Simulation summary

According to HSE06 hybrid DFT, a (101)-cut slab of Sr₃Ca₄ intermetallic (~9 Å thick ({710} of the parent cubic lattice)) has a calculated bandgap of 0.00 eV.

At the PBEsol+DMFT level, the (010) surface plane of scandium vanadium oxide Sc₂V₂O₇ (space group C2/m, #12) (4.4 Å thick layer) (remark: doubtful: the cells may differ in a second way, such as a distortion that only some of them made, so their differences needn't come from the stated change) shows a calculated bandgap of 0.00 eV.

At the N12 level, the vanadium molybdenum nitride VMo₃N₄ (space group P6̄m2, #187) shows a calculated bandgap of 0.00 eV.

According to DFT (PBEsol), europium(II) hydride(010) surface (space group Pnma, #62) (5.4 Å thick layer) has a calculated bandgap of 0.34 eV. As measured, bulk EuH2 (Pnma) has a band gap of 1.85 eV (optical absorption).